DFT results

Compound, Space group, System, Theory, Remark, Result, lab value
ordered Mg0.4Cd0.6Te, "I-4m2, #119", uniaxial strain ∥ [100]: +0.8%, WC, -, ΔE vs. the undeformed cell 0.246 meV/atom; axial stress under uniaxial loading (tensile positive) 0.290 GPa, -
InTl2, "I4/mmm, #139", -, PBEsol, -, heat of formation 0.0 eV per atom, -
ScAl3Ga2N6, "P3m1, #156", -, r2SCAN, -, atomic volume 11 Å³ per atom, -
orthorhombic KNbO3, -, +1.6% biaxial (010) strain at constant perpendicular cell length, PBEsol, -, ΔE vs. the undeformed cell 7.294 meV/atom; mean in-plane stress σ∥ (positive = tensile) 5.395 GPa, -
ordered Ge0.5Si0.5NbSb, "P-4m2, #115", -, r2SCAN, -, heat of formation -0.4 eV per atom, -
SnFBr, "C2/m, #12", 4 GPa, rVV10, without LO-TO splitting, highest-frequency Γ mode without LO–TO splitting 264 cm^-1, -
ZrTi2S3H3Br3, Cm, -, mTASK, doubtful, average electron effective mass 1.76 m₀, -
tetragonal SrMoO4, -, -, r2SCAN+rVV10, -, calculated band gap 4.1 eV, -
ZnSnF6, "R-3, #148", -, PET-MAD-S 1.6+D3(BJ) (machine-learned potential), -, heat of formation -2.7 eV per atom, -
CsOsF6, "R-3, #148", -, HSE06, -, magnetization M 0.4 μB per atom, -
ordered Zn2AsI0.5Br0.5, "I-4, #82", -1.6% equibiaxial strain in (100), HSE06, -, calculated Eg^dir 2.209 eV, -
LaMnSi, P4/nmm, -, PBEsol, -, magnetization M 0.6 μB per atom, saturation moment per atom 0.08 μB (PbFCl type)
Mg6InAl, Amm2, -, r2SCAN, -, atomic volume 22 Å³ per atom, -
RhPt, Pmmn, -, PBEsol, -, electron-phonon interaction constant lambda 0.445; electron MFP at 300 K 5.496 nm, -
GaSnSb, "P-3m1, #164", uniaxial strain ∥ [1-100]: -1.5%, MACE-MPA-0 (machine-learned potential), without LO-TO splitting, highest-frequency Γ mode without LO–TO splitting 205 cm^-1, -
TiSi2C3, "P63mc, #186", "ε = +3% along [0001], all other strain components zero", HSE06, -, calculated Eg^dir 2.192 eV, -
TaVCrRu, "P4mm, #99", -, r2SCAN, -, minimum optical phonon frequency ω_min at the Γ point (imaginary modes negative) 134.2 cm^-1, -
Ti5Mo, Cmmm, -, r2SCAN+rVV10, -, atomic volume 17 Å³ per atom, -
FeB2, "Pmmn, #59", -, PET-OMat-S (machine-learned potential), -, atomic volume 8 Å³ per atom, FeB2 (P6/mmm): volume 8.12 Å³/atom (diffraction)
HfTi2N2, "Immm, #71", 5 GPa, HISS, -, density of states N(E) averaged over approximately EF ± 0.2 eV 0.267 states/eV per atom, -
hcp Ir, P63/mmc, "+3.6% biaxial strain in the (11-20) plane, other dimensions held", optB88-vdW, -, density of states N(E) averaged over approximately EF ± 0.2 eV 1.439 states/eV per atom; mean Fermi velocity ⟨vF⟩ 4.637 10⁵ m/s; ΔE vs. the undeformed cell 81.71 meV/atom; mean in-plane stress σ∥ (positive = tensile) 22.47 GPa, -
SrRu2GeP, "I4mm, #107", -, LDA, -, atomic volume 17 Å³ per atom, -
NbRh7, "Fm-3m, #225", -, HSE06, -, B0 287 GPa, -
NaBTiO4, "I-4, #82", -, PBEsol, -, low-frequency dielectric constant 8, -
BeZn2Ge3As6, C2, -, SevenNet-0 (machine-learned potential), -, B0 59 GPa, -
Sc3Ir2Ag, "P4/mmm, #123", -, r2SCAN, -, atomic volume 18 Å³ per atom, -
TaNi2Cu, I-4m2, on the lattice of ZrNi2Cu, r2SCAN, -, magnetization M 0.1 μB per atom, -
PbNi2Sn2O7, "I4/mmm, #139", -, PBEsol, not the ground state, atomic volume 12 Å³ per atom, -
V2MoN3, "R32, #155", -, LDA, -, density of states N(E) averaged over approximately EF ± 0.4 eV 0.408 states/eV per atom, -
HfSnS2Te2, "P3m1, #156", -, optB88-vdW, without LO-TO splitting, highest-frequency Γ mode without LO–TO splitting 280 cm^-1, -
InO, "I4/mmm, #139", +2% equibiaxial strain in (001), r2SCAN, -, out-of-plane strain ε⊥ for the (001) orientation -1.374 %, -
FrScS2, P63/mmc, -, PBEsol, -, ΘD (elastic) 266.7 K, -